DFT results

At the HSE06+D3 level, C6H16CoN10O8 (space group P-1) (ε_biax = +1.2% in the (001) plane) shows a largest local magnetic moment (spin contribution) of 2.757 μB. At the PBE+U level, iron orthoniobate (space group P-1) shows a largest local magnetic moment (spin contribution) of 4.290 μB. According to DFT (PBEsol), iron carbide (space group R-3c) (120° spin structure) has a largest local magnetic moment (spin contribution) of 1.591 μB and a total energy with respect to the ferromagnetically initialised state of 96.25 meV per Fe atom. According to rMS-RPBEl, MoZrTi2O8 (space group P422) (under 4.5 GPa pressure) has a largest local magnetic moment (spin contribution) of 1.644 μB. At the DFT (PBE) level, MnFeNiB (space group I-4) shows a largest local magnetic moment (spin contribution) of 1.760 μB. According to WC, MoIn2SbO8 (space group Cmmm) has a largest local magnetic moment (spin contribution) of 0.717 μB. Experiment gives unstrained Mn2V2O7 (alpha, triclinic, P-1) an ordered moment of 5.19 μB (single crystal, for Mn, 4 K, single-crystal neutron diffraction refinement). According to DFT (r2SCAN), beta-manganese pyrovanadate (ε_biax = -1.6% in the (001) plane) has a largest local magnetic moment (spin contribution) of 4.115 μB, an E_strain of 2.465 meV/atom and an average in-plane stress (σ_xx + σ_yy)/2 (tensile > 0) of -2.062 GPa. According to hybrid DFT (HSE06), Mn3Sn2Se2 (space group R-3m) has a largest local magnetic moment (spin contribution) of 3.490 μB.